Crystal; Space group; Functional; Remark; Result; observed
CuFeSc2O5; P-6m2; r2SCAN+U; -; "largest local moment 3.79 μ_B; magnetic polarization J 0.00 T; magnetic energy difference ΔE = E_other − EFM (lowest-energy other order) -234 meV per magnetic atom"; -
MgCo2O3; Cmc21; HSE06 hybrid DFT; -; "largest local moment 2.48 μ_B; magnetic polarization J 0.00 T; magnetic energy difference ΔE = E_other − EFM (lowest-energy other order) -40 meV per magnetic atom"; -
NiIn2O5; P21/c; r2SCAN+U; -; "largest local moment 1.09 μ_B; magnetic polarization J 0.00 T; magnetic energy difference ΔE = E_other − EFM (lowest-energy other order) -76 meV per magnetic atom"; -
Ba4ZnScOsMoO12; P63mc; r2SCAN+U+rVV10; -; "largest local moment 1.28 μ_B; magnetic polarization J 0.00 T; magnetic energy difference ΔE = E_other − EFM (lowest-energy other order) -16 meV per magnetic atom"; -
Cr3W2O10; P42nm; r2SCAN+U; -; "largest local moment 2.47 μ_B; magnetic polarization J 0.00 T; magnetic energy difference ΔE = E_other − EFM (lowest-energy other order) -4 meV per magnetic atom"; -
CaCuZnMnSe4; P3m1; r2SCAN meta-GGA; the magnetic order is undecided; "largest local moment 4.26 μ_B; magnetic polarization J 0.00 T; spin polarization ratio at the Fermi energy (absolute value) 0.00 %; magnetic energy difference ΔE = E_other − EFM (lowest-energy other order) -95 meV per magnetic atom"; -
Cu2Hg2O5; P4/mmm; r2SCAN+rVV10; -; "largest local moment 0.33 μ_B; magnetic polarization J 0.11 T; spin polarization ratio at the Fermi energy (absolute value) 74 %; magnetic energy difference ΔE = E_other − EFM (lowest-energy other order) 9 meV per magnetic atom"; -
RbTiCdAs2; Pbcm; r2SCAN meta-GGA; the magnetic order is undecided; "largest local moment 0.80 μ_B; magnetic polarization J 0.03 T; spin polarization ratio at the Fermi energy (absolute value) 12 %; magnetic energy difference ΔE = E_other − EFM (lowest-energy other order) 0.0 meV per magnetic atom"; -
CaHfO; P3m1; r2SCAN meta-GGA; the magnetic order is undecided; "largest local moment 0.07 μ_B; magnetic polarization J 0.00 T; spin polarization ratio at the Fermi energy (absolute value) 3 %"; -
Fe5Al; Cmmm; r2SCAN meta-GGA; -; "largest local moment 2.72 μ_B; magnetic polarization J 2.03 T; spin polarization ratio at the Fermi energy (absolute value) 48 %; magnetic energy difference ΔE = E_other − EFM (lowest-energy other order) 117 meV per magnetic atom"; -
MnFeO2(OH); Pna21; r2SCAN+U+rVV10; -; "largest local moment 4.11 μ_B; magnetic polarization J 0.00 T; magnetic energy difference ΔE = E_other − EFM (lowest-energy other order) -173 meV per magnetic atom"; -
Co15Ni2Pd; P-62m; r2SCAN meta-GGA; -; "largest local moment 1.95 μ_B; magnetic polarization J 1.70 T; spin polarization ratio at the Fermi energy (absolute value) 69 %; magnetic energy difference ΔE = E_other − EFM (lowest-energy other order) 98 meV per magnetic atom"; -
ScCoPdSn; P4/nmm; r2SCAN meta-GGA; the magnetic order is undecided; "largest local moment 1.52 μ_B; magnetic polarization J 0.24 T; spin polarization ratio at the Fermi energy (absolute value) 34 %; magnetic energy difference ΔE = E_other − EFM (lowest-energy other order) 0.0 meV per magnetic atom"; -
DyMnSi; Cmcm; r2SCAN meta-GGA; 4f moments left out; "largest local moment 4.16 μ_B; magnetic polarization J 0.00 T; spin polarization ratio at the Fermi energy (absolute value) 0.00 %; magnetic energy difference ΔE = E_other − EFM (lowest-energy other order) -87.2 meV per magnetic atom"; DyMnSi (Pnma): ordered moment 9.1 μB (for Dy, 2 K, powder neutron diffraction)
MgMo3O6; Pc; r2SCAN+U; -; "largest local moment 1.68 μ_B; magnetic polarization J 0.00 T; magnetic energy difference ΔE = E_other − EFM (lowest-energy other order) -78 meV per magnetic atom"; -
Mn7Rh8Sb; Pm-3m; r2SCAN+rVV10; -; "largest local moment 3.85 μ_B; magnetic polarization J 1.60 T; spin polarization ratio at the Fermi energy (absolute value) 58 %; magnetic energy difference ΔE = E_other − EFM (lowest-energy other order) 42 meV per magnetic atom"; -
Ag2CrSi; P4mm; r2SCAN meta-GGA; -; "largest local moment 3.15 μ_B; magnetic polarization J 0.02 T; spin polarization ratio at the Fermi energy (absolute value) 11 %"; -
Ca2Mg3CdNiS7; P1; r2SCAN meta-GGA; -; "largest local moment 1.50 μ_B; magnetic polarization J 0.00 T; magnetic energy difference ΔE = E_other − EFM (lowest-energy other order) -2 meV per magnetic atom"; -
Zn3Fe2GeS8; Pc; HSE06 hybrid DFT; -; "largest local moment 3.73 μ_B; magnetic polarization J 0.00 T; magnetic energy difference ΔE = E_other − EFM (lowest-energy other order) -333 meV per magnetic atom"; -
CuIrO2; P2/m; r2SCAN meta-GGA; the magnetic order is undecided; "largest local moment 0.54 μ_B; magnetic polarization J 0.10 T; spin polarization ratio at the Fermi energy (absolute value) 16 %; magnetic energy difference ΔE = E_other − EFM (lowest-energy other order) -1 meV per magnetic atom"; -
IrTa2O7; P1; r2SCAN+rVV10; -; "largest local moment 0.41 μ_B; magnetic polarization J 0.00 T; magnetic energy difference ΔE = E_other − EFM (lowest-energy other order) -23 meV per magnetic atom"; -
Cu5MnGa6O13; P-6m2; r2SCAN+U; -; "largest local moment 2.80 μ_B; magnetic polarization J 0.00 T; spin polarization ratio at the Fermi energy (absolute value) 0.00 %; magnetic energy difference ΔE = E_other − EFM (lowest-energy other order) -205 meV per magnetic atom"; -
ZrTiVCrGe2; P21/m; r2SCAN meta-GGA; -; "largest local moment 2.76 μ_B; magnetic polarization J 0.00 T; spin polarization ratio at the Fermi energy (absolute value) 0.00 %; magnetic energy difference ΔE = E_other − EFM (lowest-energy other order) -150 meV per magnetic atom"; -
Ba2HfIrO6; P-3m1; r2SCAN meta-GGA; the magnetic order is undecided; "largest local moment 0.58 μ_B; magnetic polarization J 0.04 T; spin polarization ratio at the Fermi energy (absolute value) 66 %; magnetic energy difference ΔE = E_other − EFM (lowest-energy other order) 1 meV per magnetic atom"; -
Li7CdMn6S7Br7; P3; r2SCANh; -; "largest local moment 4.29 μ_B; magnetic polarization J 0.00 T; magnetic energy difference ΔE = E_other − EFM (lowest-energy other order) -73 meV per magnetic atom"; -
Cr2SiO4 (chromous orthosilicate); P42/mcm; r2SCAN+U; -; "largest local moment 2.92 μ_B; magnetic polarization J 0.00 T; magnetic energy difference ΔE = E_other − EFM (lowest-energy other order) -233 meV per magnetic atom"; -
Pb2OsO4; P42/mbc; r2SCAN meta-GGA; -; "largest local moment 0.92 μ_B; magnetic polarization J 0.00 T; magnetic energy difference ΔE = E_other − EFM (lowest-energy other order) -65 meV per magnetic atom"; -
L21 Fe2TiGa; -; r2SCAN+rVV10; the magnetic order is undecided; "largest local moment 2.51 μ_B; magnetic polarization J 0.80 T; spin polarization ratio at the Fermi energy (absolute value) 67 %; magnetic energy difference ΔE = E_other − EFM (lowest-energy other order) -15 meV per magnetic atom"; -
La2Th2Pu; I4/mmm; r2SCAN+rVV10; -; "largest local moment 5.95 μ_B; magnetic polarization J 0.48 T; spin polarization ratio at the Fermi energy (absolute value) 46 %; magnetic energy difference ΔE = E_other − EFM (lowest-energy other order) 104.1 meV per magnetic atom"; -
MgV2Se4; C2/m; r2SCAN+rVV10; -; "largest local moment 1.87 μ_B; magnetic polarization J 0.33 T; magnetic energy difference ΔE = E_other − EFM (lowest-energy other order) 5 meV per magnetic atom"; -
Fe4CoPd6Pt7; Amm2; r2SCAN meta-GGA; -; "largest local moment 3.56 μ_B; magnetic polarization J 0.93 T; spin polarization ratio at the Fermi energy (absolute value) 42 %; magnetic energy difference ΔE = E_other − EFM (lowest-energy other order) 9 meV per magnetic atom"; -
Cr2GeTe3; P-31m; r2SCAN+rVV10; the magnetic order is undecided; "largest local moment 3.85 μ_B; magnetic polarization J 0.59 T; spin polarization ratio at the Fermi energy (absolute value) 28 %; magnetic energy difference ΔE = E_other − EFM (lowest-energy other order) 2 meV per magnetic atom"; -